DFT results

| compound | space group | system | theory | calculated minimum direct energy gap [eV] | experiment |
|---|---|---|---|---|---|
| ZrHfO<sub>4</sub> | Pmmn | - | HSE06@PBE | 6.270 | - |
| tetragonal MoMgSr<sub>2</sub>O<sub>6</sub> | - | -2.4% uniaxial strain along [100] | HSEsol | 3.598 | unstrained MoMgSr2O6 (I4/m): band gap 2.7 eV (powder, diffuse reflectance) |